ordered CsCaCl2.5Br0.5 [Cmmm] was studied in DFT-LDA (remark: doubtful: it includes the strain energy of another functional's geometry), where its ΔEf equals -2.62 eV per atom.

ordered Mg0.5Zn0.5O [R3m] (+2.4% biaxial strain in the (0001) plane) was studied in revPBE+D3, where its atomic volume equals 12.8 Å³/atom.

Within r2SCAN+rVV10, SrMnO3 [Pm-3m] is found to have a Voigt–Reuss–Hill shear modulus of 128.8 GPa, a Hill-averaged Young's modulus of 319.3 GPa, a largest single-site spin moment (m_max) of 2.679 Bohr magnetons, a Poisson's ratio (Voigt–Reuss–Hill average) of 0.239, a longitudinal acoustic velocity (polycrystalline average) of 8.045 km s⁻¹ and a shear sound speed (polycrystalline) of 4.709 km s⁻¹. Measurements on it find an ordered moment of 2.6 μB (cubic perovskite, for Mn).

rocksalt CsBr [Fm-3m] was studied in DFT (PBEsol), where its static dielectric constant κ equals 5.7. Measurements on CsBr (Pm-3m) find a static permittivity of 6.51 (298 K, at 1 MHz).

LaPbAlNbO6 [F-43m] was studied in PBE+rVV10L, where its calculated bandgap equals 0.00 eV.

ThCN [C2/m] (+1% biaxial strain in the (100) plane) was studied in r2SCAN meta-GGA, where its E(ε) − E(0) equals 1.744 meV atom⁻¹ and its average in-plane stress (tensile positive) equals 1.096 GPa.

Mn2PI [Cm] (-1% uniaxial strain along [100]) was studied in DFT (PBE) (remark: doubtful), where its hole effective mass mh* harmonically averaged over directions equals 0.462 m₀.

PbZnSeTe [R3m] was studied in DFT (PBEsol), where its ΔEf equals -0.32 eV per atom.

baddeleyite-type TaNO (-4.5% biaxial strain in the (001) plane) was studied in PET-MAD-S 1.6 (machine-learned potential), where its atomic volume equals 10.1 Å³/atom. Experiment gives unstrained TaNO (P21/c) a volume of 10.66 Å³/atom (diffraction).

copper tin oxide (CuSnO2) [Pm] was studied in PBE+D3(BJ), where its mean density of states in a window of roughly ±0.4 eV centred on EF equals 0.352 states/eV per atom.

Within SevenNet-l3i5+D3(BJ) (machine-learned potential), lead indium zirconium oxide (PbIn2ZrO6) [R32] is found to have a lowest optical phonon frequency at Γ (imaginary shown as negative) of -248.7 cm^-1.

CsCl-type PdIn was studied in DFT (PBEsol) (remark: doubtful), where its crystal density equals 10.72 g/cm3.

Within PET-OMat-S (machine-learned potential), intermetallic GdRu2 [Fd-3m] (+2.4% biaxial strain in the (001) plane) is found to have an E(ε) − E(0) of 2.997 meV atom⁻¹ and an average in-plane stress (tensile positive) of 1.240 GPa.

lanthanum chromium germanide (LaCrGe3) [P63/mmc] (-3% biaxial strain in the (0001) plane) was studied in DFT-LDA, where its mean density of states in a window of roughly ±0.2 eV centred on EF equals 0.393 states/eV per atom, its electron spin polarization in an energy window around EF equals -60.73 % and its largest single-site spin moment (m_max) equals 1.185 Bohr magnetons. When unstrained LaCrGe3 (hexagonal perovskite, P63/mmc) is measured, the ordered moment is 1.4 μB (for Cr, 5 K, neutron powder diffraction).

HfNi3Si3Ge [Pm] was studied in PET-OMat-S (machine-learned potential), where its lowest optical phonon frequency at Γ (imaginary shown as negative) equals 68.57 cm^-1.

Within DFT (PBEsol), intermetallic In6Sn [C2/m] is found to have an atomic volume of 25.8 Å³/atom.